Computed values

crystal; symmetry; system; measured; theory; remark; net magnetic moment [μB per atom]
ilmenite NiTiO₃; -; -; saturation moment per atom = 0.446 μB (in a saturating field, 1.5 K, pulsed-field magnetisation); LDA; -; 0.4
Cs2LiVI6; P-3m1; +1% uniaxial strain along [0001]; -; MS0; -; 0.2
Cu2Sb-type MnAlGe; -; uniaxially strained by -0.5% along [100]; unstrained MnAlGe (Cu2Sb type, P4/nmm): saturation moment per atom = 0.567 μB (spontaneous moment); HSE06; -; 1.2
TaCo2Al; Fm-3m; -1% biaxial strain in the (001) plane; unstrained TaCo2Al (L2_1, Fm-3m): saturation moment per atom = 0.375 μB; PBEsol; doubtful: the smearing may have much effect on the result; 0.5